First-principles data

| compound | space group | case | method | remark | result | observed |
|---|---|---|---|---|---|---|
| trigonal MoSTe | P-3m1, no. 164 | free-standing 2D crystal, 4-layer slab | PBE+D3(BJ) | - | mean nearest-neighbour (NN) spacing 2.517 angstrom; separation of the outermost nuclei along the surface normal 23.08 angstrom; average spacing between neighboring layers 6.610 angstrom | - |
| AlB5As6 | Pm | neutral As vacancy (site 4 of 6), 24-atom cell, from the pure elements | PBE+D3 | doubtful: it includes the strain energy of another functional's geometry | formation energy 1.93 eV | - |
| monoclinic ordered Ge1.5SnSi0.5N4 | Pm, no. 6 | - | rev-vdW-DF2 | - | calculated bandgap energy 1.22 eV | - |
| monoclinic SnPtSe4 | P2/m, no. 10 | - | PBE+D3(BJ) | - | lattice constant a 5.345 angstrom; b lattice parameter 3.820 angstrom; c-axis length 6.583 angstrom; theoretical density 7.779 g/cm³; mean nearest-neighbour (NN) spacing 2.567 angstrom; ∠(a, c) of the conventional cell 90.93 degrees | - |
| rhombohedral MgSnN2(11-20) | R3m, no. 160 | 6.8 Å thick | PBE+rVV10L | - | ionization potential (IP) 5.10 eV | - |
| TiNbO4 | P21/c | (001) surface, 10.2 Å film | DFT (PBE) | - | DOS near EF (about ±0.2 eV) 0.404 states/eV per atom; spin polarization around the Fermi energy 44.30 %; maximum site-projected spin moment 0.435 μ_B | - |
| orthorhombic Rh | Cmcm, no. 63 | - | LAK | - | DOS near EF (about ±0.4 eV) 1.688 states/eV per atom | - |
| hexagonal Ag2O | P-3m1 | - | r2SCAN meta-GGA | - | DOS near EF (about ±0.4 eV) 0.532 states/eV per atom | - |
| tetragonal PdSe | P4_2/m, no. 84 | - | DFT-LDA | doubtful: it includes the strain energy of another functional's geometry | ΔEf -0.31 eV atom⁻¹ | - |
| monoclinic ScGa2Al3N6 | Cm, no. 8 | neutral nitrogen vacancy (site 3 of 6), 36-site supercell | r²SCAN+rVV10 | - | calculated width of the largest electronic gap close to EF 1.506 eV; calculated energy gap between occupied and unoccupied states 0.293 eV | - |
| cubic Li15Si4 | I-43d, no. 220 | - | DFT (PBE) | doubtful: it includes the strain energy of another functional's geometry | ΔEf -0.24 eV atom⁻¹ | formation enthalpy = -436 kJ/mol (by scanning calorimetry of its transformation) |
| Cu(110) | - | 8.8 Å thick | DFT-LDA | doubtful | DOS near EF (about ±0.2 eV) 0.267 states/eV per atom | - |
| rhombohedral MoSeTe | R3m, no. 160 | free-standing 2D crystal, thickness 1 layer | DFT-LDA | doubtful | ionization potential (IP) 5.74 eV | - |
| hexagonal ordered NiP0.5As0.5(11-20) | P-6m2, no. 187 | 5.2 Å thick | DFT (PBEsol) | - | workfunction 4.83 eV | - |
| theta-Al2O3(100) | C2/m, no. 12 | 5.8 Å thick | MS2 | doubtful: it includes the strain energy of another functional's geometry | specific surface energy 0.72 J/m^2 | Al2O3 (phase not stated): mean surface energy = 0.905 J/m² (face) |
| MgHgI4 | P21/m | neutral I vacancy (site 3 of 4), 24-atom cell, from the pure elements | PET-OMat-S+D3(BJ) (machine-learned potential) | - | formation energy 2.21 eV | - |
| 4H-SiC(10-10) | P6_3mc, no. 186 | slab thickness 10.7 Å, H-passivated | HSE06 hybrid DFT | - | EA 1.97 eV | - |
| B2 AlRh | - | platinum incorporated on the rhodium sublattice, Pt doping level: 25% | DFT (PBEsol) | - | DOS near EF (about ±0.4 eV) 0.438 states/eV per atom | - |
| monoclinic WTi5C6 | C2/m, no. 12 | - | r2SCAN meta-GGA | - | DOS near EF (about ±0.4 eV) 0.249 states/eV per atom | - |
| hexagonal ordered In0.5Ga0.5Se | P6_3mc, no. 186 | free-standing 2D crystal, thickness 1 layer | optB88-vdW | doubtful | EA 4.61 eV | - |
| NbMoN2 | P-6m2 | (11-20) surface, 4.4 Å film | DFT (PBE) | - | specific surface energy 1.78 J/m^2 | - |
| rhombohedral ordered In0.5Ga0.5Te | R-3m, no. 166 | neutral indium vacancy, 28-site supercell | DFT (PBEsol) | - | average outward displacement of the defect's nearest neighbors -0.077 angstrom; largest displacement of a host atom 0.211 angstrom | - |
| monoclinic WMo5(100) | P2/m, no. 10 | 10.8 Å thick | EAM (force field) | - | specific surface energy 2.83 J/m^2 | - |
| ordered BiBr0.5I1.5Cl | - | free-standing 2D crystal | MS2 | doubtful: it includes the strain energy of another functional's geometry | ΔEf -0.76 eV atom⁻¹ | - |